Calculated properties

## B3C4CaN in Pmm2, no. 25
HSE results
mean atomic volume: 12 Å³/atom

## B2Mo2Ru in P4/mbm, no. 127
r²SCAN results
mean atomic volume: 11 Å³/atom

## KrS4W2 in P-6m2, no. 187
r²SCAN+rVV10 results
mean atomic volume: 24 Å³/atom

## CsF3HfO in P-62m, no. 189
r²SCAN+rVV10 results
mean atomic volume: 19 Å³/atom

## Nb2O5 in C2, no. 5
HSE results
mean atomic volume: 14 Å³/atom
experimental value: Nb2O5 (C2/c): volume 11.91 Å³/atom (diffraction)

## F2OTi in C2/m, no. 12
r²SCAN results
mean atomic volume: 11 Å³/atom

## Fe2TiSi in I4/mmm
r²SCAN results
mean atomic volume: 11 Å³/atom

## In2P2Sr in P6_3/mmc, no. 194
r²SCAN+rVV10 results
mean atomic volume: 26 Å³/atom
experimental value: volume 25.86 Å³/atom (90 K, diffraction)

## CaO6V2 in C2/m, no. 12
r²SCAN+rVV10 results
mean atomic volume: 13 Å³/atom

## Ca3Ge3Sr2 in I-42m, no. 121
r²SCAN results
mean atomic volume: 30 Å³/atom

## AsNOTh2 in P3m1, no. 156
r²SCAN+rVV10 results
mean atomic volume: 20 Å³/atom

## SrSb2SeF in C2/m
r²SCAN+rVV10 results
mean atomic volume: 25 Å³/atom

## Ag3PS4 in Pmn21
r²SCAN results
mean atomic volume: 21 Å³/atom
experimental value: volume 21.32 Å³/atom (diffraction)

## K2ScSe4Y in P2/m, no. 10
r²SCAN+rVV10 results
mean atomic volume: 27 Å³/atom

## CaY3Co2 in P3m1
r²SCAN results
mean atomic volume: 28 Å³/atom

## La2MgSc in Fm-3m, no. 225
GGA-PBEsol results
mean atomic volume: 29 Å³/atom

## MgOs2Zr in Fm-3m, no. 225
r²SCAN+rVV10 results
mean atomic volume: 16 Å³/atom

## Ba3CaO12Ti4 in Amm2, no. 38
r²SCAN results
mean atomic volume: 13 Å³/atom

## InLiS4Zn2 in I-42m, no. 121
HSE results
mean atomic volume: 21 Å³/atom

## LiNa2NbO4 in P2/c, no. 13
r²SCAN results
mean atomic volume: 11 Å³/atom

## AgGaGeS4 in I-4, no. 82
r²SCAN+rVV10 results
mean atomic volume: 22 Å³/atom

## Na2Ca2Br3Cl3 in R3
r²SCAN results
mean atomic volume: 29 Å³/atom

## TeIBr in P21/m
r²SCAN+D4 results
mean atomic volume: 35 Å³/atom

## Y5In3 in P63/mcm
r²SCAN results
mean atomic volume: 29 Å³/atom

## CsNbO2F2 in P31m
r²SCAN results
mean atomic volume: 18 Å³/atom

## O5SeTi in Cc, no. 9
r²SCAN+rVV10 results
mean atomic volume: 13 Å³/atom

## MnAlSi in I4mm
r²SCAN results
mean atomic volume: 12 Å³/atom

## AlI3 in P2_1/c, no. 14
r²SCAN+rVV10 results
mean atomic volume: 41 Å³/atom
experimental value: volume 41.17 Å³/atom (diffraction)

## Cl3Ge2La3 in C2/m, no. 12
r²SCAN+rVV10 results
mean atomic volume: 28 Å³/atom

## CaN2Ta in R-3m, no. 166
r²SCAN results
mean atomic volume: 12 Å³/atom

## Ga2GeMgO6 in R3, no. 146
r²SCAN results
mean atomic volume: 10 Å³/atom

## CsPb3Pt3Tl in R-3m, no. 166
r²SCAN results
mean atomic volume: 33 Å³/atom